At the GGA-PBEsol level, the magnesium lanthanum lutetium oxide MgLaLuO4 [I4mm, No. 107] (P = 4.5 GPa) shows a lattice constant a of 3.769 Å, a lattice constant c of 11.88 Å, a density of 7.912 g/cm³, a mean distance to the nearest neighbour of 2.033 Å, a shortest distance from O to its first shell of neighbours of 1.885 Å and a longest distance from O to its first shell of neighbours of 2.248 Å.
At the rev-vdW-DF2 level, BN [P-6m2, No. 187] shows a lattice constant a of 2.512 Å, a density of 2.312 g/cm³, a mean distance to the nearest neighbour of 1.450 Å, a shortest distance from B to its first shell of neighbours of 1.450 Å and a longest distance from B to its first shell of neighbours of 1.450 Å. Experimentally, it has a = 2.504, c = 6.661 Å (α, hexagonal). Experimentally, BN (cubic, F-43m) has a density of 3.49 g/cm³ (polycrystal, compact pressed at 2440 C, no residual graphitic BN, water immersion).
According to GGA-PBE, Ge7Si3 [R3m, No. 160] (P = 2 GPa) has a lattice constant a of 3.967 Å, a lattice constant c of 48.53 Å, a density of 4.463 g/cm³, a mean distance to the nearest neighbour of 2.410 Å, a shortest distance from Ge to its first shell of neighbours of 2.406 Å and a longest distance from Ge to its first shell of neighbours of 2.468 Å.
According to GGA-PBEsol, the tantalum niobium chloride TaNbCl8 [P422, No. 89] (remark: doubtful) has a lattice constant a of 7.032 Å.
According to rev-vdW-DF2, Ge2Bi2Te5 [R3m] (+1% biaxial strain in the (0001) plane) has a lattice constant a of 4.330 Å, a lattice constant c of 53.52 Å, a density of 6.884 g/cm³, a mean distance to the nearest neighbour of 3.000 Å, a shortest distance from Ge to its first shell of neighbours of 2.862 Å and a longest distance from Ge to its first shell of neighbours of 2.870 Å. Experimentally, unstrained Ge2Bi2Te5 (trigonal, P-3m1) has a density of 7.244 g/cm³ (from X-ray cell).
At the PBE+D3(BJ) level, ZrSSe [P3m1] (-1.2% uniaxial strain along [11-20]) shows a lattice constant a of 3.682 Å, a lattice constant c of 5.896 Å, a density of 4.887 g/cm³, a mean distance to the nearest neighbour of 2.592 Å, a shortest distance from Zr to its first shell of neighbours of 2.546 Å and a longest distance from Zr to its first shell of neighbours of 2.696 Å.
According to GGA-PBE, the strontium lead titanium oxide SrPbTi2O6 [I-42m, No. 121] (ε_[001] = +2%, uniaxial) has a lattice constant a of 5.547 Å, a lattice constant c of 8.079 Å, a density of 6.501 g/cm³, a mean distance to the nearest neighbour of 2.123 Å, a shortest distance from Sr to its first shell of neighbours of 2.681 Å and a longest distance from Sr to its first shell of neighbours of 2.956 Å.
According to PBE+D3(BJ), W4SeS7 [Cm, No. 8] ((100) plane strained biaxially by -2.4%) has a lattice constant a of 25.25 Å, a lattice constant b of 3.093 Å, a lattice constant c of 5.355 Å, a density of 8.443 g/cm³, a mean distance to the nearest neighbour of 2.403 Å and a shortest distance from W to its first shell of neighbours of 2.388 Å.
According to GGA-PBE, PtPd2NiGe4 [Pm] (-0.75% biaxial strain in the (001) plane) has a lattice constant a of 5.676 Å, a lattice constant b of 3.606 Å, a lattice constant c of 6.218 Å, a density of 9.878 g/cm³, a mean distance to the nearest neighbour of 2.468 Å and a shortest distance from Ni to its first shell of neighbours of 2.439 Å.
According to rev-vdW-DF2, the molybdenum vanadium selenide MoVSe4 [P-6m2, No. 187] ((0001) plane strained biaxially by -0.75%) has a lattice constant a of 3.284 Å, a lattice constant c of 12.86 Å, a density of 6.398 g/cm³, a mean distance to the nearest neighbour of 2.509 Å, a shortest distance from Se to its first shell of neighbours of 2.483 Å and a longest distance from Se to its first shell of neighbours of 2.535 Å.
According to GGA-PBEsol, α-GeTe ((11-20) plane strained biaxially by -0.8%) has a lattice constant a of 4.142 Å, a lattice constant c of 10.40 Å, a density of 6.419 g/cm³, a mean distance to the nearest neighbour of 2.820 Å, a shortest distance from Ge to its first shell of neighbours of 2.820 Å and a longest distance from Ge to its first shell of neighbours of 3.112 Å. As measured, unstrained GeTe (R3m) has a = 4.163 Å (powder X-ray diffraction) and a density of 6.19 g/cm³ (298 K).
At the GGA-PBEsol level, the molybdenum indium sulfide Mo6InS8 [R-3, No. 148] ((0001) plane strained biaxially by -0.75%) shows a lattice constant a of 9.138 Å, a lattice constant c of 11.09 Å, a density of 5.885 g/cm³, a mean distance to the nearest neighbour of 2.404 Å, a shortest distance from In to its first shell of neighbours of 2.621 Å and a longest distance from In to its first shell of neighbours of 2.621 Å. When unstrained Mo6InS8 (rhombohedral, R-3) is measured, a = 9.46, c = 10.68 Å (hexagonal axes).